Calculated properties

compound, space group, case, experiment, method, remark, result
Ga2AlP3, I-4m2, "+1.5% biaxial strain in the (001) plane, other dimensions held", -, TM, -, calculated smallest direct gap 1.674 eV
SnBr2I2, #15, pressure: 4.5 GPa, SnBr2I2 (phase not stated) at ambient pressure: density 3.63 g/cm³, r2SCAN+D3(BJ), -, lattice constant a 12.43 Å; lattice constant b 5.427 Å; lattice constant c 10.61 Å; density 5.521 g/cm³; mean distance to the nearest neighbour 2.534 Å; shortest distance from Br to its first shell of neighbours 2.462 Å
ZnCd2S2Te, #8, -, -, r²SCAN, -, energy of mixing from Zn3S2Te and Cd3S2Te in the Imm2 structure 13.89 meV/atom
Ti3Se2S4, C2/m, at 2 GPa, -, r2SCAN+D3(BJ), -, volume 19.1 Å³/atom
CdHgZn5Te7, #160, -, -, PBEsol, -, formation energy -0.34 eV/atom
KNa2SbO4, I-42m, -, -, PBEsol, -, shear modulus (Hill average) 16.60 GPa; Young's modulus (Hill average) 43.36 GPa; elastic constant C11 92.30 GPa; elastic constant C12 23.71 GPa; elastic constant C13 29.05 GPa
KBaAs, #216, -, -, r²SCAN, without LO-TO splitting, highest zone-center phonon 132 cm-1
barium calcium tungstate (Ba2CaWO6), #12, -2% uniaxial deformation along [001], "unstrained Ba2CaWO6 (I4/m): optical gap 3.6 eV (at room temperature, from the onset of optical absorption)", TPSS, -, calculated smallest direct gap 2.941 eV
SrPtNi, #74, -, -, PBEsol, -, density of states within about 0.2 eV of the Fermi level 0.812 states/eV per atom; shear modulus (Hill average) 47.78 GPa; Young's modulus (Hill average) 125.6 GPa; Poisson's ratio (Hill average) 0.315; longitudinal speed of sound in a polycrystal 4.075 km/s; transverse speed of sound in a polycrystal 2.120 km/s
Au4Ag, I4/mmm, -, -, r2SCAN+D4+SOC, -, density of states within about 0.2 eV of the Fermi level 0.303 states/eV per atom
Ir2Au, #227, with the lattice vectors of Ni2Au, -, PBEsol+SOC, -, density of states within about 0.2 eV of the Fermi level 1.017 states/eV per atom
CsCO3, R-3c, -, -, PBEsol, without LO-TO splitting, highest zone-center phonon 1429 cm-1
CuAt, #216, -, -, SOGGA, -, volume 28.7 Å³/atom
ZrPtZn2, #216, -, -, PBEsol, -, density of states within about 0.2 eV of the Fermi level 0.405 states/eV per atom; mean Fermi velocity 3.511 10⁵ m/s; shear modulus (Hill average) 28.34 GPa; Young's modulus (Hill average) 80.07 GPa; elastic constant C11 165.0 GPa; elastic constant C12 147.1 GPa
TaNiAs, #194, -, -, AM05, -, volume 14.2 Å³/atom
SrAlPd2Ga, #119, -, -, PET-OMAD-S (machine-learned potential), -, bulk modulus 78 GPa
PbCd2S3, Imm2, +1.5% uniaxial strain along [001], -, r²SCAN, -, static dielectric constant 10.8
L12 trinickel aluminide, -, +3.6% (110) biaxial strain, -, HSE06, -, lowest optical phonon at the zone centre (negative if imaginary) 189.7 cm⁻¹
Ta2Sn2S7Se, #156, -, -, rVV10, -, bulk modulus 41 GPa
ordered Sc0.875Ga0.125N, #65, with the lattice vectors of Sc7InN8, -, DSH, -, calculated smallest direct gap 1.603 eV
CaInAl, P-62m, -, -, LDA, -, formation energy -0.36 eV/atom
TiAg2Sb, #123, -, -, r²SCAN, -, "density of states within about 0.2 eV of the Fermi level 0.564 states/eV per atom; mean Fermi velocity 3.924 10⁵ m/s; Drude plasma energy (mean over directions) 3.680 eV; Drude plasma energy (in the basal plane) 4.208 eV; Drude plasma energy (along c) 2.284 eV; resistivity times mean free path, ρλ (mean over directions) 15.72 10⁻¹⁶ Ω m²"
NiMgGa, #38, -, -, PET-OMat-S (machine-learned potential), -, bulk modulus 80 GPa
barium metatantalate (BaTa2O6), #55, -, -, PET-OMat-S+D3(BJ) (machine-learned potential), -, volume 14.0 Å³/atom